First-principles data

- tetragonal Er₂NiSb₂ in P4/nmm: r2SCAN first-step O₂ uptake by mass 5.0 %
- tetragonal LiScTiO₄ in P4₃22: r2SCAN calculated density 3.45 g/cm^3, cohesive energy 6.38 eV/atom
- monoclinic Nb₉Se in C2/m: r2SCAN E_f -0.12 eV/atom
- tetragonal RaBaW₂O₈ in I4̄: HSE06 E_f -2.66 eV/atom
- rhombohedral Mn₃Al₈O₁₈ in R3̄: r2SCAN calculated density 4.43 g/cm^3, formation energy with respect to competing phases 43 meV per atom, cohesive energy 5.95 eV/atom
- AgVCl6 in P42/m: r²SCAN+rVV10 E_f -1.11 eV/atom
- orthorhombic Li₂MgGeS₄ in Pmn2₁: PBE magnetic moment per atom 0.00 Bohr magnetons per atom
- orthorhombic yttrium oxybromide in Cmcm: r²SCAN+D3 calculated density 4.69 g/cm^3, formation energy with respect to competing phases 16 meV per atom
- monoclinic AlTiTaO₆ in P2: r2SCAN cell volume per atom 10.1 Å3/atom
- monoclinic potassium metaphosphate in P2₁/c: r2SCAN cell volume per atom 15.0 Å3/atom [experimental value: KPO3 (Pnma): volume 17.11 Å³/atom (diffraction)]
- tetragonal Cs₂CrBr₄ in I4/mmm: r²SCAN+U E_f -1.59 eV/atom
- TlCuTa2S4 in R3m: r²SCAN+rVV10 E_f -0.98 eV/atom
- tetragonal RbAuO in I4/mmm: r2SCAN magnetic moment per atom 0.00 Bohr magnetons per atom
- tetragonal Cs₂VBr₆ in I4/mmm: r²SCAN+U cell volume per atom 34.9 Å3/atom
- L12 FeNi₃ in Pm3̄m: r2SCAN calculated density 8.87 g/cm^3, formation energy with respect to competing phases -29 meV per atom, cohesive energy 4.79 eV/atom, DOS at the Fermi level 0.61 per eV per atom
- rhombohedral Rb₂SrCr₂O₈ in R3̄m: HSE06 calculated smallest direct gap 4.55 eV
- trigonal LuCuSe₂ in P3m1: HSE06 calculated bandgap 2.05 eV
- orthorhombic cadmium selenite in Pnma: PBE cell volume per atom 14.3 Å3/atom [experimental value: volume 13.43 Å³/atom (298 K, diffraction)]
- cubic potassium calcium bromide in Pm3̄m: r2SCAN calculated smallest direct gap 4.95 eV
- LiAlSi in F-43m: r²SCAN+rVV10 cell volume per atom 17.2 Å3/atom [experimental value: volume 17.38 Å³/atom (diffraction)]
- orthorhombic Pb₂TiVO₆ in Pmm2: r²SCAN+U E_f -2.31 eV/atom
- LiBC3 in Fmmm: r2SCAN calculated density 2.07 g/cm^3, formation energy with respect to competing phases 46 meV per atom, cohesive energy 6.34 eV/atom, DOS at the Fermi level 0.027 per eV per atom
- double perovskite Ba₂CoMoO₆: r²SCAN+U magnetic moment per atom 0.00 Bohr magnetons per atom
- triclinic aluminum vanadate in P1̄: r2SCAN calculated density 3.34 g/cm^3, formation energy with respect to competing phases -41 meV per atom, cohesive energy 6.12 eV/atom
- monoclinic ScB₃O₆ in C2: r2SCAN calculated bandgap 4.80 eV
- monoclinic KBa₂OsO₆ in P2₁/c: r2SCAN calculated density 6.14 g/cm^3, formation energy with respect to competing phases 1 meV per atom, cohesive energy 5.13 eV/atom, DOS at the Fermi level 0.27 per eV per atom
- monoclinic CsAuAs₂ in C2/m: r²SCAN+rVV10 cell volume per atom 30.8 Å3/atom
- ScMgTl in Cmmm, (010) surface: r2SCAN workfunction 3.68 eV
- orthorhombic Be₃Se₂S in Cmc2₁: HSEsol magnetic moment per atom 0.00 Bohr magnetons per atom
- NaAl(CO3)2 in R3: r2SCAN K_0 68 GPa
- monoclinic CrNp₂VO₆ in P2₁/c: r2SCAN cell volume per atom 11.7 Å3/atom
- orthorhombic RbRuBrF₅ in Amm2: r²SCAN+rVV10 maximum local magnetic moment 1.56 Bohr magnetons, saturation magnetization 0.00 T, lowest energy among non-FM spin configurations, referenced to FM -8 meV per magnetic atom